Ta3Co2Au3 in P2/m by DFT-r2SCAN → volume per atom 16 Å³/atom
Be4ZnSe5 in No. 82 by r2SCAN+rVV10 → volume per atom 18 Å³/atom
SiO2 in No. 167 by DFT-r2SCAN → volume per atom 10 Å³/atom [experiment: SiO2 (P3221): volume 12.55 Å³/atom (diffraction)]
Ca4Zn2As2Te3 in P-3m1 by DFT-HSE06 → volume per atom 27 Å³/atom
SnIn4Mg2Na8GeTeSe4S11 in No. 1 by DFT-r2SCAN → volume per atom 22 Å³/atom
GaHfSb in No. 129 by r2SCAN+rVV10 → volume per atom 21 Å³/atom
Ta28HgTe4Se4 in I4/mmm by r2SCAN+rVV10 → volume per atom 20 Å³/atom
Rh12GaSb11Se12 in No. 143 by r2SCAN+rVV10 → volume per atom 20 Å³/atom
Ru5GaAl7 in I4mm by DFT-r2SCAN → volume per atom 14 Å³/atom
TiHgGa2 in P4/mmm by DFT-r2SCAN → volume per atom 17 Å³/atom
CrLiF6 in No. 33 by r2SCAN+U+rVV10 → volume per atom 12 Å³/atom
Sc16Ni4KGe4Te16 in No. 187 by r2SCAN+rVV10 → volume per atom 26 Å³/atom